Formula & Symmetry & Case & Theory & Remark & Result & measured \\
\hline
SnAt$_2$ & - & two-dimensional crystal & r2SCAN+rVV10 & - & length of lattice vector a 4.535 angstrom; average nearest-neighbor distance 3.263 angstrom; thickness d from the bottommost to the topmost atom 3.895 angstrom & - \\
δ′-niobium mononitride & P6$_3$/mmc & - & DFT-r2SCAN & - & length of lattice vector a 2.970 angstrom; cell parameter along the c axis 5.581 angstrom; crystal density 8.330 g/cm^3; average nearest-neighbor distance 2.211 angstrom; average distance between Nb and its 6 nearest neighbours 2.211 angstrom & a = 2.968, c = 5.535 Å (δ', anti-NiAs type, nominal formula, NbNx); NbN (phase not stated): density = 8.26 g/cm³ (pycnometry) \\
PdNiIn$_2$Bi & P3m1 & - & DFT-r2SCAN & - & length of lattice vector a 4.486 angstrom; cell parameter along the c axis 5.929 angstrom; crystal density 9.701 g/cm^3; average nearest-neighbor distance 2.770 angstrom; average distance between Ni and its 11 nearest neighbours 2.923 angstrom & - \\
WNbS$_4$ & P-6m2 & - & r2SCAN+D3(BJ) & - & length of lattice vector a 3.247 angstrom; cell parameter along the c axis 12.24 angstrom; crystal density 6.019 g/cm^3; average nearest-neighbor distance 2.436 angstrom; average distance between S and its 3 nearest neighbours 2.436 angstrom & - \\
β-PbO & Pbcm & - & r2SCAN+rVV10 & - & length of lattice vector a 5.922 angstrom; unit-cell parameter b 5.503 angstrom; cell parameter along the c axis 4.721 angstrom; crystal density 9.636 g/cm^3; average nearest-neighbor distance 2.233 angstrom; average distance between Pb and its 4 nearest neighbours 2.359 angstrom & a = 5.876, b = 5.476, c = 4.743 Å (diffraction, on the paper's own axes), density = 9.63 g/cm³ (massicot) \\
CaPdAlGe & R3m & - & DFT-r2SCAN & - & length of lattice vector a 4.272 angstrom; cell parameter along the c axis 15.85 angstrom; crystal density 4.893 g/cm^3; average nearest-neighbor distance 2.666 angstrom; average distance between Ge and its 6 nearest neighbours 2.720 angstrom & - \\
TiCo$_2$CuAl$_2$ & Amm2 & - & DFT-r2SCAN & - & length of lattice vector a 2.881 angstrom; unit-cell parameter b 4.102 angstrom; cell parameter along the c axis 12.49 angstrom; crystal density 6.373 g/cm^3; average nearest-neighbor distance 2.476 angstrom; average distance between Al and its 14 nearest neighbours 2.687 angstrom & - \\
Ba$_3$SrCa$_4$Sn$_4$ & Pm & - & DFT-r2SCAN & - & length of lattice vector a 8.789 angstrom; unit-cell parameter b 5.283 angstrom; cell parameter along the c axis 9.670 angstrom; crystal density 4.197 g/cm^3; average nearest-neighbor distance 3.350 angstrom; conventional unit cell angle β 90.22 ° & - \\
Pd$_2$AuSn & Fm-3m & - & DFT-r2SCAN & - & length of lattice vector a 6.465 angstrom; crystal density 12.99 g/cm^3; average nearest-neighbor distance 2.800 angstrom; average distance between Au and its 8 nearest neighbours 2.800 angstrom & - \\
HfFeIr2Co2Ga2 & P-4m2 & - & DFT-PBEsol & - & length of lattice vector a 4.010 angstrom; cell parameter along the c axis 6.646 angstrom; crystal density 13.61 g/cm^3; average nearest-neighbor distance 2.550 angstrom; average distance between Ga and its 12 nearest neighbours 2.683 angstrom & - \\
Mo2RhNi & Pmmn & - & DFT-r2SCAN & - & length of lattice vector a 4.353 angstrom; unit-cell parameter b 5.309 angstrom; cell parameter along the c axis 4.759 angstrom; crystal density 10.67 g/cm^3; average nearest-neighbor distance 2.632 angstrom; average distance between Ni and its 12 nearest neighbours 2.683 angstrom & - \\
SrPt3B & P4mm & - & DFT-r2SCAN & - & length of lattice vector a 4.057 angstrom; cell parameter along the c axis 5.024 angstrom; crystal density 13.73 g/cm^3; average nearest-neighbor distance 2.310 angstrom; average distance between B and its 5 nearest neighbours 2.200 angstrom & - \\
PbSnSe$_2$ & - & two-dimensional crystal, double layer, 180° relative rotation, Pb over a deeper Se site & r2SCAN+rVV10 & - & length of lattice vector a 4.054 angstrom; average nearest-neighbor distance 2.799 angstrom; thickness d from the bottommost to the topmost atom 13.61 angstrom; vertical separation of the two layer centers 8.169 angstrom & - \\
Hf$_2$Pd$_2$Ni$_2$ZnGa & P-4m2 & periodic 2/2 multilayer & DFT-r2SCAN & doubtful: the k-mesh, or the interpolation on it, may be too coarse & length of lattice vector a 4.396 angstrom; cell parameter along the c axis 12.34 angstrom & - \\
Hg$_3$S$_2$Se & Cc & - & DFT-r2SCAN & - & length of lattice vector a 7.373 angstrom; unit-cell parameter b 12.78 angstrom; cell parameter along the c axis 7.369 angstrom; crystal density 7.553 g/cm^3; average nearest-neighbor distance 2.586 angstrom; conventional unit cell angle β 109.4 ° & - \\
Ag$_2$ZnCdInGa & Pm & periodic 1/1 multilayer & DFT-r2SCAN & doubtful: the k-mesh, or the interpolation on it, may be too coarse & length of lattice vector a 5.665 angstrom; unit-cell parameter b 2.982 angstrom; cell parameter along the c axis 6.737 angstrom & - \\
YGaGe$_2$ & P4/mmm & - & DFT-r2SCAN & - & length of lattice vector a 4.316 angstrom; cell parameter along the c axis 4.216 angstrom; crystal density 6.427 g/cm^3; average nearest-neighbor distance 3.017 angstrom; average distance between Ge and its 12 nearest neighbours 3.028 angstrom & - \\
La$_4$GePTe$_2$ & Cmmm & - & DFT-r2SCAN & - & length of lattice vector a 8.982 angstrom; unit-cell parameter b 12.65 angstrom; cell parameter along the c axis 4.489 angstrom; crystal density 5.954 g/cm^3; average nearest-neighbor distance 3.157 angstrom; average distance between La and its 6 nearest neighbours 3.171 angstrom & - \\
Mo$_2$IrPt$_5$ & Amm2 & - & DFT-r2SCAN & - & length of lattice vector a 4.586 angstrom; unit-cell parameter b 5.500 angstrom; cell parameter along the c axis 9.616 angstrom; crystal density 18.62 g/cm^3; average nearest-neighbor distance 2.706 angstrom; average distance between Mo and its 12 nearest neighbours 2.767 angstrom & - \\
HfZrN2 & P63/mmc & - & DFT-r2SCAN & - & length of lattice vector a 3.188 angstrom; cell parameter along the c axis 10.76 angstrom; crystal density 10.45 g/cm^3; average nearest-neighbor distance 2.248 angstrom; average distance between N and its 6 nearest neighbours 2.281 angstrom & - \\
chalcopyrite AgInS2 & I-42d & - & DFT-HSE06 & - & length of lattice vector a 5.913 angstrom; cell parameter along the c axis 11.35 angstrom; crystal density 4.801 g/cm^3; average nearest-neighbor distance 2.501 angstrom; average distance between In and its 4 nearest neighbours 2.475 angstrom & a = 5.828, c = 11.19 Å (chalcopyrite, 298 K, low-temperature form), density = 4.97 g/cm³ (chalcopyrite) \\
GaTeSiAs & - & sheet, two layers, parallel, Te over Si & HSE06+D3 & - & length of lattice vector a 3.848 angstrom; average nearest-neighbor distance 2.453 angstrom; thickness d from the bottommost to the topmost atom 13.04 angstrom; vertical separation of the two layer centers 8.277 angstrom & - \\
SrPtSn$_2$Ge & I4mm & - & DFT-r2SCAN & - & length of lattice vector a 4.718 angstrom; cell parameter along the c axis 10.87 angstrom; crystal density 8.138 g/cm^3; average nearest-neighbor distance 2.735 angstrom; average distance between Sn and its 4 nearest neighbours 2.804 angstrom & - \\
Ba$_2$CPNBr$_2$ & Cm & - & DFT-r2SCAN & - & length of lattice vector a 9.677 angstrom; unit-cell parameter b 5.121 angstrom; cell parameter along the c axis 8.803 angstrom; crystal density 3.802 g/cm^3; average nearest-neighbor distance 2.371 angstrom; conventional unit cell angle β 100.2 ° & - \\
CaCoSi & P4/nmm & - & DFT-PBEsol & - & length of lattice vector a 3.865 angstrom; cell parameter along the c axis 7.287 angstrom; crystal density 3.877 g/cm^3; average nearest-neighbor distance 2.500 angstrom; average distance between Si and its 4 nearest neighbours 2.265 angstrom & a = 3.977, c = 7.089 Å (X-ray diffraction) \\
PbZnSeTe & - & sheet, two layers, turned 180°, Se over Te & HSE06+D3 & - & length of lattice vector a 4.261 angstrom; average nearest-neighbor distance 2.682 angstrom; thickness d from the bottommost to the topmost atom 13.95 angstrom; vertical separation of the two layer centers 8.962 angstrom & - \\
MnPt$_4$Ni$_3$ & I4/mmm & - & DFT-PBEsol & - & length of lattice vector a 3.800 angstrom; cell parameter along the c axis 14.43 angstrom; crystal density 16.11 g/cm^3; average nearest-neighbor distance 2.606 angstrom; average distance between Pt and its 12 nearest neighbours 2.643 angstrom & - \\
BaPdRuGe$_2$ & I-4m2 & - & DFT-r2SCAN & - & length of lattice vector a 4.196 angstrom; cell parameter along the c axis 12.35 angstrom; crystal density 7.486 g/cm^3; average nearest-neighbor distance 2.660 angstrom; average distance between Ge and its 4 nearest neighbours 2.456 angstrom & - \\
Ag$_2$Au & P-3m1 & - & DFT-r2SCAN & - & length of lattice vector a 2.913 angstrom; cell parameter along the c axis 7.097 angstrom; crystal density 13.14 g/cm^3; average nearest-neighbor distance 2.889 angstrom; average distance between Au and its 12 nearest neighbours 2.914 angstrom & - \\
InSb$_2$Se & - & two-dimensional crystal, two monolayers in the same orientation, antimony above selenium & r2SCAN+D3(BJ) & - & length of lattice vector a 4.054 angstrom; average nearest-neighbor distance 2.777 angstrom; thickness d from the bottommost to the topmost atom 13.99 angstrom; vertical separation of the two layer centers 8.746 angstrom & - \\
ZrHf$_2$Se & Cmcm & - & DFT-r2SCAN & - & length of lattice vector a 3.645 angstrom; unit-cell parameter b 10.26 angstrom; cell parameter along the c axis 8.662 angstrom; crystal density 10.81 g/cm^3; average nearest-neighbor distance 2.766 angstrom; average distance between Hf and its 10 nearest neighbours 3.025 angstrom & - \\
Sb$_2$SSe$_2$ & - & two-dimensional crystal, bilayer, 0° twist, Se atop Se & HSE06+D3 & - & length of lattice vector a 3.952 angstrom; average nearest-neighbor distance 2.786 angstrom; thickness d from the bottommost to the topmost atom 16.96 angstrom; vertical separation of the two layer centers 10.33 angstrom & - \\